crystal & symmetry & case & theory & remark & result & experimental value \\
\hline
Sr$_2$IrZnC & P4/mmm & in the Sr$_2$IrAuC lattice & MS0 & - & density of states within about 0.2 eV of the Fermi level 0.466 states/eV per atom & - \\
LiScPt & P2$_1$/m & - & r2SCAN & - & volume 17.0 Å³ per atom & - \\
Hf$_5$GeN$_8$ & R$\bar{3}$m & - & SevenNet-0 (machine-learned potential) & - & transverse speed of sound in a polycrystal 2.742 km/s; elastic Debye temperature 391.4 K & - \\
Tl$_2$ZnF$_4$ & I4/mmm & - & r2SCAN & doubtful: two programs disagree under PBEsol & static dielectric constant 34.2 & - \\
Ga$_5$AlAs$_2$Sb$_4$ & P3m1 & - & PBEsol & - & formation energy -0.15 eV per atom & - \\
InGa$_2$Sn & P4/mmm & - & OFR2 & - & calculated band gap 0.00 eV & - \\
YScCuAg & F$\bar{4}$3m & - & optB88-vdW & - & calculated band gap 0.00 eV & - \\
LaO$_2$ & C2/m & - & r2SCAN & - & mean distance from the La site to its 7 nearest neighbours 2.507 Å & - \\
Ni$_6$SiAs & P4/mmm & - & r2SCAN & doubtful: the average over energy may be far from the value at the Fermi level itself, and can even change the other way & density of states within about 0.2 eV of the Fermi level 0.593 states/eV per atom & - \\
Au2ZnSnS3Te & Cm & - & PBEsol & without LO-TO splitting & highest zone-center phonon 325 cm⁻¹ & - \\
LaAuTe & P4/nmm & - & r2SCAN+SOC & doubtful: it includes the strain energy of another functional's geometry & formation energy -1.31 eV per atom & - \\
hcp Ir & P6$_3$/mmc & - & LDA & - & volume 13.8 Å³ per atom & Ir (Fm-3m): volume 14.15 Å³/atom (diffraction) \\